Computed values

Na₃HO (R3c, No. 161) by r²SCAN => theoretical direct gap Eg^dir 3.22 eV
HfTl₂F₆ (F4̄3m, No. 216) by r²SCAN => mean atomic volume 22.8 Å^3/atom
BAsO3 (P213) by r²SCAN => net magnetic moment μ 0.00 μ_B/atom
CsSnBr3 (Cmc21) by the Bethe-Salpeter equation (on r²SCAN's bands) => BSE binding energy of the lowest singlet exciton 0.820 eV, energy of the first bright exciton relative to the lowest singlet exciton 117 meV, total oscillator strength density of the lowest-lying bright exciton 0.45 per nm³, singlet–triplet energy gap ΔEST 621.0 meV
AlH3 (Pm-3m) by r²SCAN => ΔHf -0.04 eV per atom [lab value: AlH3 (R-3c): formation enthalpy = -12 kJ/mol, or -0.031 eV/atom (298 K, calorimetry)]
HfIn₂Br₆ (P3̄, No. 147) by HSE => theoretical VBM–CBM gap 3.10 eV
HgSO₄ (Pmn2₁, No. 31) by HSE => theoretical VBM–CBM gap 3.22 eV [lab value: band gap = 4.13 eV (298 K, UV-Vis-NIR transmittance)]
Al₂CuLi (P4/mmm, No. 123) by r²SCAN => width of the spectral range with hyperbolic behavior 0.00 eV, metric chroma (C*) 4, L* 88, a* 2, b* 3, plasma energy (minimum over polarisation directions) 7.18 eV
L12 Al₃Ti (Pm3̄m, No. 221) by r²SCAN => D_calc 3.46 g/cm³, energy relative to competing phases 32 meV per atom, energy of cohesion 4.28 eV per atom, Fermi-level density of states 0.55 per eV per atom [lab value: Al3Ti (I4/mmm): density = 3.4 g/cm³]
Pd₅MgSe (P4/mmm, No. 123) by r²SCAN => minimum over directions of the r2SCAN phonon-limited resistivity ρ at 300 K 20.63 μΩ·cm
Bi₂Cl (C2/m, No. 12) by r²SCAN+D4 => D_calc 7.32 g/cm³, energy relative to competing phases 42 meV per atom, Fermi-level density of states 0.07 per eV per atom
Sn₂InCa (P4/mmm, No. 123) by GGA-PBE => ΔHf -0.37 eV per atom